Simulation summary

Formula; Space group; Case; Method; Remark; Result; experiment
rhombohedral Ni4MgS8; R-3m, No. 166; neutral S vacancy (3-fold site), 26-atom cell; DFT-r2SCAN; doubtful; electronic density of states near the Fermi level (within about 0.4 eV) 0.547 states/eV per atom; -
(11-20) trigonal Al2InN2P surface; P3m1, No. 156; 5.2 Å film; DFT-PBEsol; -; surface energy 1.09 J/m2; -
Hf3Zr2N5; C2/m; (100) surface, 9.3 Å film; DFT-PBE; -; "mean NN distance 2.152 Å; separation of the film's two opposite outermost atomic planes 7.915 Å; shortest nearest-neighbor distance 2.034 Å"; -
CoCuSi2; Pmc21; (010) surface, 11.3 Å film; MACE-MPA-0 (machine-learned potential); -; surface energy 1.43 J/m2; -
rhombohedral ordered Al0.5In0.5GaO3; R3, No. 146; -; DFT-PBE; -; "crystal density 6.004 g/cm^3; mean NN distance 1.951 Å; cell length a 5.123 Å; c 13.77 Å; average distance between Ga and its 6 nearest neighbours 2.042 Å; average distance between In and its 6 nearest neighbours 2.203 Å"; -
CsKSe; F-43m; (110) surface, 5.7 Å film; AM05; doubtful: it includes the strain energy of another functional's geometry; surface energy 0.12 J/m2; -
(010) orthorhombic ordered Mg0.8Cd0.2O surface; Immm, No. 71; 8.6 Å film; MACE-MPA-0 (machine-learned potential); -; surface energy 0.58 J/m2; -
trigonal Zn2ZrCu3; P-3m1, No. 164; -; SevenNet-0 (machine-learned potential); -; formation energy per atom -0.16 eV/atom; -
(11-20) rhombohedral Al2AsBi surface; R3m, No. 160; 8.6 Å film; DFT-r2SCAN; -; E_vac − E_CBM 3.93 eV; -
rhombohedral ordered ZnGa0.5Al1.5O4; R-3m, No. 166; neutral Zn vacancy, 28-atom cell; DFT-HSE06; -; "computed largest energy gap near the Fermi level 3.614 eV; computed E_gap (HOMO-LUMO) 0.336 eV; M_tot per cell 2 μ_B; largest atomic spin magnetic moment 0.493 μ_B"; -
(001) monoclinic Al9Rh2 surface; P21/c, No. 14; 4.3 Å film; DFT (LDA); doubtful: it includes the strain energy of another functional's geometry; surface energy 1.87 J/m2; -
cubic ordered Mg0.75Zn0.25O; Pm-3m, No. 221; Cu atom occupying a Mg lattice site, 1 in 12; vdW-DF; -; "M_tot per cell 1 μ_B; largest atomic spin magnetic moment 0.583 μ_B"; -
rock-salt RbH; Fm-3m; -; r²SCAN+rVV10; doubtful: it includes the strain energy of another functional's geometry; formation energy per atom -0.28 eV/atom; formation enthalpy = -12 kcal/mol (rock-salt, 298 K)
cubic ordered Rb0.75Na0.25H; Pm-3m, No. 221; -; PET-MAD-S 1.6+D3(BJ) (machine-learned potential); doubtful: the cell and its end members may not have kept one structure; energy of mixing ΔE_mix (reference states: NaH and RbH, both in space group Fm-3m) 69.07 meV per atom; -
trigonal PtTiS4; P-3m1, No. 164; neutral Pt on the Ti site, 24-atom cell; optB86b-vdW; doubtful: the average over energy may be far from the value at the Fermi level itself, and can even change the other way; electronic density of states near the Fermi level (within about 0.4 eV) 0.192 states/eV per atom; -
rhombohedral BiSbSe3; R3m, No. 160; 2D form, 3 layers; DFT (LDA); doubtful; ionisation energy 5.53 eV; -
trigonal MoVSTe3; P3m1, No. 156; -; vdW-DF-cx; -; "electronic density of states near the Fermi level (within about 0.4 eV) 0.348 states/eV per atom; spin polarisation of the electronic states near the Fermi level -17.05 %; largest atomic spin magnetic moment 0.987 μ_B"; -
ZnAg3; P63/mmc; (0001) surface, 11.6 Å film; DFT-r2SCAN; -; surface energy 0.91 J/m2; -
tetragonal ordered Mg0.5Cd0.25Zn0.25O; P4/mmm, No. 123; N atom occupying an O lattice site (next to 2 Cd and 4 Mg), 1 in 16; DFT-r2SCAN; doubtful: the moment doesn't fit the electron count, so bands are partly filled on this k-mesh; "M_tot per cell 0.630 μ_B; largest atomic spin magnetic moment 0.265 μ_B"; -
orthorhombic ordered Zn0.25Cd0.75S0.5Se0.5; Fmm2, No. 42; -; DFT-PBE; -; energy of mixing ΔE_mix (reference states: Cd2SSe and Zn2SSe, both in space group P-4m2) 5.331 meV per atom; -
trigonal ordered AlSe0.75S0.25; P3m1, No. 156; Cl atom occupying a S lattice site, 1 in 4; DFT (LDA); doubtful: it includes the strain energy of another functional's geometry; ΔE_sub 0.75 eV; -
PtPdGeSi; P21/m; (010) surface, 7.2 Å film; SevenNet-0 (machine-learned potential); -; surface energy 0.85 J/m2; -
monoclinic ordered Pt2Ge0.5Si0.5; C2/m, No. 12; -; PET-OMAD-S (machine-learned potential); -; bulk modulus 203 GPa; -
(11-20) rhombohedral NiPd surface; R-3m, No. 166; 8.0 Å film; DFT (LDA); -; "electronic density of states near the Fermi level (within about 0.2 eV) 1.676 states/eV per atom; spin polarisation of the electronic states near the Fermi level -76.59 %; largest atomic spin magnetic moment 0.902 μ_B"; -
rhombohedral Al4ZnPd; R-3m, No. 166; -; TPSS; -; electronic density of states near the Fermi level (within about 0.4 eV) 0.301 states/eV per atom; -
hexagonal ordered W0.5Mo0.5SSe; P-6m2, No. 187; neutral Se vacancy, under -1.5% of biaxial strain in the (0001) plane (on the ordered crystal's own axes), 24-atom cell, from the pure elements; optB88-vdW; doubtful: it includes the strain energy of another functional's geometry; E_form 2.06 eV; -
orthorhombic VW3S8; Pmm2, No. 25; neutral S vacancy (site 4 of 4), 24-atom cell, from the pure elements; DFT-r2SCAN; doubtful: it includes the strain energy of another functional's geometry; E_form 3.16 eV; -
rhombohedral BiLiO3; R-3, No. 148; -; DFT-r2SCAN; -; "crystal density 7.050 g/cm^3; mean NN distance 2.089 Å; cell length a 5.457 Å; c 14.46 Å; average distance between Li and its 6 nearest neighbours 2.249 Å"; -
rhombohedral Al2O3; R-3, No. 148; -; SevenNet-l3i5 (machine-learned potential); -; volume per atom 9.2 Å3/atom; Al2O3 (R-3c): volume = 8.47 Å³/atom (diffraction)
rhombohedral ordered In0.5Al0.5Sb; R3m, No. 160; neutral Sb vacancy (next to 3 Al and 1 In), 28-atom cell; DFT-r2SCAN; -; "average outward displacement of the defect's nearest neighbors -0.684 Å; max. displacement of host atoms 3.024 Å"; -
InGaSc3AlN6; Cm; -; DFT-PBEsol; doubtful; directionally averaged hole effective mass (harmonic mean) 1.992 mₑ; -
monoclinic SnVS4; P2/m, No. 10; 2D form, 2 layers; DFT (LDA); -; WF 6.17 eV; -